r2SCAN+rVV10 run on Cs8In27Sb19 (space group R3), temperature: 300 finished: κL,c(300 K) from DFT (r2SCAN) + phonon BTE = 0.70 W/mK
r2SCAN+D4 run on GeI2 (space group P63/mmc) finished: V/N = 36 A^3/atom; vs expt.: GeI2 (P-6m2): volume = 32.94 Å³/atom (diffraction)
DFT-r2SCAN run on cubic InHo (space group #221) finished: shear modulus μ = 23 GPa, Young's modulus (Y) = 62 GPa
DFT-r2SCAN run on orthorhombic AgSi₂P₃(0 1 0) surface (space group #36) (remark: perhaps lowered by a distortion) finished: γ_surf = 0.7 J/m2
DFT-r2SCAN run on tetragonal ordered Ta₀.₂₅Nb₀.₇₅BO₄(1 0 1) surface (space group #115) finished: γ_surf = 0.9 J/m2
DFT-HSE06 run on orthorhombic AlAuLi₂Sb₂ (space group #33) finished: formation energy per atom = -0.5 eV/atom
r2SCAN, intrinsic part, bands filled at 300 K run on D024 ZrPd3 (space group P63/mmc) finished: spin Hall conductivity (r2SCAN) = 60 ħ/e S/cm, SHC for spin along the spin-current direction (r2SCAN) = 22 ħ/e S/cm
DFT-r2SCAN run on tetragonal CuNaF₄ (space group #140) finished: shear modulus μ = 20.3 GPa, Young's modulus (Y) = 52.6 GPa
r2SCAN+rVV10 run on tetragonal SnZn₂As₂I₂ (space group #115) finished: shear modulus μ = 16 GPa, Young's modulus (Y) = 41 GPa
DFT-r2SCAN run on tetragonal Pd₄Y₅La₃ (space group #123) finished: V/N = 26 A^3/atom
r2SCAN's bands fitted to HSE06's (with spin-orbit coupling) run on orthorhombic Sn₃TeSe₂ (space group #62), temperature: 600, bands: hse06, carriers: electrons, doping: 19 finished: electronic band gap used (HSE06 hybrid functional, spin-orbit effects included) = 0.74 eV
r2SCAN+rVV10 run on cubic SnRhHfLi (space group #216) finished: formation energy per atom = -0.8 eV/atom